First-principles data

[r²SCAN] UN2 (space group Fm-3m), As substituting for N, 1 in 32: computed max. energy gap near EF = 0.591 eV, computed E_LUMO − E_HOMO = 0.591 eV
[HSE] OZn (space group #108), Zn-site Ni, substitution level 1/16: computed max. energy gap near EF = 2.316 eV, computed E_LUMO − E_HOMO = 2.316 eV, net spin magnetization integrated over the cell = 2 μ_B, highest spin magnetic moment among all atomic sites = 1.704 μ_B; vs measured: undoped OZn (phase not stated): band gap = 3.37 eV (direct, bulk, approximate)
[HISS] In4SSe3, two-dimensional (2D) nanosheet: computed max. energy gap near EF = 2.709 eV, computed E_LUMO − E_HOMO = 2.709 eV
[DD-r²SCANH] Mg2CuGaSe4 (space group I-42m), As substituting for Se, 1 in 20: computed max. energy gap near EF = 1.250 eV, computed E_LUMO − E_HOMO = 1.103 eV, net spin magnetization integrated over the cell = 1 μ_B, highest spin magnetic moment among all atomic sites = 0.284 μ_B
[DD-RSH-CAM] ilmenite-type O3SnZn: computed max. energy gap near EF = 4.877 eV, computed E_LUMO − E_HOMO = 4.877 eV; vs measured: band gap = 3.7 eV (powder, optical absorption)
[HSE] HgS2SeZn2 (space group #156), Hg-site Au, substitution level 1/4 (remark: doubtful): computed max. energy gap near EF = 1.295 eV, net spin magnetization integrated over the cell = 0.000 μ_B, highest spin magnetic moment among all atomic sites = 0.000 μ_B
[HSE12] La3NiAlS7 (space group P63), Bi substituting for Ni, 1 in 4 (remark: not the ground state; doubtful): computed max. energy gap near EF = 2.197 eV
[TM] ClNaO2 (space group #15): computed max. energy gap near EF = 2.770 eV, computed E_LUMO − E_HOMO = 2.770 eV
[BEEF-vdW] Cr2K2O8Pb (space group #166): computed max. energy gap near EF = 2.403 eV, computed E_LUMO − E_HOMO = 2.403 eV
[HISS] Hf2S3Te, neutral Hf monovacancy (4-fold site) in a sheet, 36-atom supercell: computed max. energy gap near EF = 1.266 eV, computed E_LUMO − E_HOMO = 1.266 eV
[r²SCAN] As2Cd (space group #98), As-site Co, substitution level 1/16: computed max. energy gap near EF = 0.374 eV, computed E_LUMO − E_HOMO = 0.374 eV; vs measured: undoped As2Cd (tetragonal, I4122): band gap = 1.0 eV
[HSE] CdS8Zn7 (space group #6), S-site P (site 6 of 8), substitution level 1/16 (remark: doubtful: the k-mesh, or the interpolation on it, may be too coarse): computed max. energy gap near EF = 1.816 eV, computed E_LUMO − E_HOMO = 0.000 eV, net spin magnetization integrated over the cell = 1 μ_B, highest spin magnetic moment among all atomic sites = 0.274 μ_B